compound	symmetry	case	functional	remark	result	expt.
In₃GaTeSe₃	P3m1, No. 156	-	PBE+D3(BJ)	without LO-TO splitting	ω_max(Γ) 247 1/cm	-
monoclinic CuMnO₂	-	-1.5% axial strain in the [010] direction	DFT (PBEsol)	-	average volume per atom 11.2 Å³/atom	unstrained CuMnO2 (C2/m): volume = 11.38 Å³/atom (diffraction)
CdNiSe2	R3m	+0.8% biaxial strain in the (0001) plane	DFT (PBE)	-	a-axis length 4.111 Å; lattice parameter c 19.90 Å; crystal density 5.627 g/cc; mean nearest-neighbour (NN) spacing 2.443 Å; smallest first-neighbour distance of nickel 2.358 Å; longest Ni bond length in the first coordination shell 2.419 Å	-
VSn₂	P6₂22, No. 180	-	DFT (PBEsol)	-	crystal density 8.376 g/cc; mean nearest-neighbour (NN) spacing 2.850 Å; a-axis length 5.213 Å; lattice parameter c 7.288 Å; mean Sn-site bond distance (CN = 10) 2.950 Å	-
MnTiP₂	P3̄m1, No. 164	-	r2SCAN meta-GGA	-	magnetic moment per atom 0.84 μB/atom	-
CdMg₄O₅	I4̄m2, No. 119	biaxial ε∥ = +0.8%, (001) plane	DFT (PBEsol)	-	calculated direct gap Eg,dir 1.822 eV	-
ZnMn	Pm3̄m, No. 221	-	DFT (PBEsol)	-	density of states N(E) averaged over approximately EF ± 0.2 eV 0.514 states/eV per atom; mean Fermi speed 2.812 10⁵ m/s; spin polarisation near the Fermi level -50.83 %; VRH shear modulus G 46.32 GPa; Hill-averaged Young's modulus 124.7 GPa; elastic stiffness constant C11 144.1 GPa	-
LaAgTi₂O₆	P4/mmm, No. 123	-	r2SCAN+D3(BJ)	-	heat of formation -3.04 eV atom⁻¹	-